Computed values

Formula & Symmetry & Case & observed & Functional & Remark & Result \\
\hline
KMnVF6 & Imma & - & - & PBE+U & - & heat of formation -3.12 eV atom⁻¹ \\
Al3InP4 & P-43m & +1% equibiaxial strain in (001) & - & GGA-PBE & - & hole effective mass m_h* harmonically averaged over directions 0.347 m_e \\
NiO & R-3m & - & ordered moment = 1.8 μB (NaCl type, rhombohedrally distorted, for Ni) & LDA+U & - & highest spin moment of any atom 1.693 Bohr magnetons \\
ReO3-type WO3 & - & - & - & GGA-PBE & without LO-TO splitting & highest phonon wavenumber at q = 0 (without LO–TO splitting) 569 cm-1 \\
TiO2 & P3_121 & -0.5% [11-20] uniaxial strain & unstrained TiO2 (P42/mnm): volume = 10.41 Å³/atom (diffraction) & PET-MAD-S 1.6+D3(BJ) (machine-learned potential) & - & average volume per atom 19.6 Å^3/atom \\
FeIr3Sn4 & R3 & +0.8% equibiaxial strain in (0001) & - & MACE-MPA-0 (machine-learned potential) & not the ground state & average volume per atom 17.4 Å^3/atom \\
alpha-Li3N & - & -3% equibiaxial strain in (10-10) & unstrained Li3N (hexagonal alpha-Li3N, P6/mmm): band gap = 2.18 eV (single crystal, optical measurement) & GW (G0W0 from PBE) & - & calculated E_g 1.73 eV \\
MnFe2Ge & Fm-3m & - & - & GGA-PBE & not the ground state & average volume per atom 11.5 Å^3/atom \\
TiV & Cmmm & - & - & DFT-LDA & without LO-TO splitting & highest phonon wavenumber at q = 0 (without LO–TO splitting) 184 cm-1 \\
Sr2ZnOsO6 & Fm-3m & - & - & GGA-PBEsol & - & calculated E_g 0.00 eV \\
wurtzite CdS & - & -1.6% [11-20] uniaxial strain & unstrained CdS (wurtzite, P63mc): band gap = 2.45 eV & GLLB-SC & - & calculated direct gap E_g,dir 2.398 eV \\
VBrCl & Cm & - & - & PBE+D3(BJ) & doubtful & effective mass of electrons 1.52 m_e \\
Cd3F2Br4 & I4/mmm & - & - & GGA-PBEsol & doubtful & hole effective mass m_h* harmonically averaged over directions 1.512 m_e \\
SbB5N6 & R32 & - & - & GGA-PBEsol & doubtful: it includes the strain energy of another functional's geometry & heat of formation -0.51 eV atom⁻¹ \\
CdMnTe2 & P4/mmm & - & - & GGA-PBEsol & not the ground state & density of states within about 0.2 eV of the Fermi energy 0.259 states/eV per atom; mean carrier speed at the Fermi energy 6.074 10⁵ m/s; electron spin polarization in an energy window around E_F 65.81 %; highest spin moment of any atom 4.247 Bohr magnetons \\
CdSnAs2 & R-3m & - & - & GGA-PBE & - & density of states within about 0.2 eV of the Fermi energy 0.548 states/eV per atom; mean carrier speed at the Fermi energy 7.748 10⁵ m/s \\